Calculated properties

Sc2AuCdGe2 in #25 by DFT (LDA) => density of states within about 0.2 eV of the Fermi level 0.514 states/eV per atom
Ba2ZnOsO6 in #225, P = 3 GPa by HSE03 => magnetic moment 0.20 μB per atom
Ta3VO10 in Pm by MACE-MPA-0 (machine-learned potential) => volume 13.8 Å³ per atom
strontium peroxide in #225, P = 4 GPa by DFT (LDA) => volume 14.7 Å³ per atom; vs observed: SrO2 (I4/mmm) at ambient pressure: volume 13.76 Å³/atom (diffraction)